Simulation summary

Task: estimate the WC result for AuCuV10 in #12 (applied [010]–[100] shear of +1.5%).
Answer: density of states within about 0.4 eV of the Fermi energy 1.095 states/eV per atom

Q: What does PBEsol give for GaInAg4 in #63?
A: The density of states within about 0.4 eV of the Fermi energy is 0.239 states/eV per atom.

Q: What does optB88-vdW give for Sn5C in #69?
A: The density of states within about 0.4 eV of the Fermi energy is 0.321 states/eV per atom.

Task: estimate the N12 result for MoV3C4 in #123.
Answer: density of states within about 0.4 eV of the Fermi energy 0.606 states/eV per atom

Q: What does PBEsol give for VAg3Sc3Te8 in #166 (3 GPa)?
A: The density of states within about 0.4 eV of the Fermi energy is 0.402 states/eV per atom, the spin polarisation near the Fermi level is 47.08 % and the maximum site-projected spin moment is 1.788 Bohr magnetons.

Q: What does M06-SX give for Ni3AuSn2 in P6/mmm (P6/mmm order with 67% unlike pairs)?
A: The density of states within about 0.4 eV of the Fermi energy is 0.339 states/eV per atom.

Q: What does PBEsol give for Co6LiZnGa4 in I4/mmm (+1% biaxial strain in the (100) plane, other dimensions held)?
A: The density of states within about 0.4 eV of the Fermi energy is 0.932 states/eV per atom, the total energy per atom referenced to zero strain is 2.898 meV per atom and the average in-plane normal stress (+ tensile, − compressive) is 3.927 GPa.

Task: estimate the r2SCAN+D3(BJ) result for ReTiV2S8 in #25.
Answer: density of states within about 0.4 eV of the Fermi energy 0.198 states/eV per atom, spin polarisation near the Fermi level 51.46 %, arithmetic mean of the Voigt and Reuss shear moduli 34.16 GPa, Hill-averaged Young's modulus 85.07 GPa, maximum site-projected spin moment 0.904 Bohr magnetons and Voigt-Reuss-Hill Poisson ratio ν_VRH 0.245

Task: estimate the WC result for In3ZnAu2 in #224 (lattice parameters set to Au2Al3Zn values) (remark: doubtful).
Answer: density of states within about 0.4 eV of the Fermi energy 0.323 states/eV per atom

Task: estimate the PBEsol result for AlNb3N2 in #194.
Answer: density of states within about 0.4 eV of the Fermi energy 0.555 states/eV per atom

Q: What does rev-vdW-DF2 give for Mo2Sn3S6Se4 in P3m1 (on the lattice of V2Sn3S6Se4) (remark: doubtful: the average over energy may be far from the value at the Fermi level itself, and can even change the other way)?
A: The density of states within about 0.4 eV of the Fermi energy is 0.365 states/eV per atom.

Q: What does BLYP give for Zn4Au4ScYSr2 in #12?
A: The density of states within about 0.4 eV of the Fermi energy is 0.680 states/eV per atom.

Task: estimate the rev-vdW-DF2 result for V4S5Se2Te in #156.
Answer: density of states within about 0.4 eV of the Fermi energy 0.605 states/eV per atom, spin polarisation near the Fermi level -15.98 % and maximum site-projected spin moment 0.771 Bohr magnetons

Q: What does MGGAC give for IrTiHf2O8 in #12?
A: The density of states within about 0.4 eV of the Fermi energy is 0.089 states/eV per atom, the spin polarisation near the Fermi level is -71.99 % and the maximum site-projected spin moment is 0.698 Bohr magnetons.

Task: estimate the vdW-DF-cx result for CoHfSi in #62.
Answer: density of states within about 0.4 eV of the Fermi energy 0.673 states/eV per atom

Task: estimate the PBEsol result for RhNiMnTa in #119 (+1.5% strain applied along the [001] axis).
Answer: density of states within about 0.4 eV of the Fermi energy 0.842 states/eV per atom, maximum site-projected spin moment 2.350 Bohr magnetons, total energy per atom referenced to zero strain 2.229 meV per atom and applied uniaxial stress (σ > 0 for tension) 3.797 GPa

Q: What does mBEEF give for Co3FeTi12 in #12 ((001)-plane biaxial strain: -3%)?
A: The density of states within about 0.4 eV of the Fermi energy is 1.117 states/eV per atom.

Task: estimate the r²SCAN result for Hf6NO in #147 ((0001)-plane biaxial strain: +1%).
Answer: density of states within about 0.4 eV of the Fermi energy 0.495 states/eV per atom, total energy per atom referenced to zero strain 3.334 meV per atom and average in-plane normal stress (+ tensile, − compressive) 2.964 GPa

Q: What does BEEF-vdW give for Pb4Fe3O8Br in P4/mmm (at 3 GPa)?
A: The density of states within about 0.4 eV of the Fermi energy is 0.404 states/eV per atom, the spin polarisation near the Fermi level is -65.00 % and the maximum site-projected spin moment is 3.636 Bohr magnetons.
In experiments on Pb4Fe3O8Br (P4/mmm) at ambient pressure, the ordered moment is 4.01 μB (for Fe, 10 K, neutron powder diffraction).

Q: What does PBEsol give for Sc6As4TeS in #12?
A: The density of states within about 0.4 eV of the Fermi energy is 0.343 states/eV per atom.

Q: What does PBEsol give for NbBaSb2O8 in #164 (lattice parameters set to BaNbP2O8 values)?
A: The density of states within about 0.4 eV of the Fermi energy is 0.242 states/eV per atom.

Task: estimate the v2-sregTM result for Ni9MoAs2 in #123 (lattice parameters set to MoNi9Sb2 values).
Answer: density of states within about 0.4 eV of the Fermi energy 1.042 states/eV per atom, spin polarisation near the Fermi level -6.71 % and maximum site-projected spin moment 0.461 Bohr magnetons

Q: What does HSE06 give for Ni2PdCu3Fe6 in #123?
A: The density of states within about 0.4 eV of the Fermi energy is 0.408 states/eV per atom, the spin polarisation near the Fermi level is -47.52 % and the maximum site-projected spin moment is 3.247 Bohr magnetons.

Q: What does vdW-DF2 give for Ta2Ni3PdAu2 in Ibam (Ibam order with 50% unlike pairs)?
A: The density of states within about 0.4 eV of the Fermi energy is 0.749 states/eV per atom.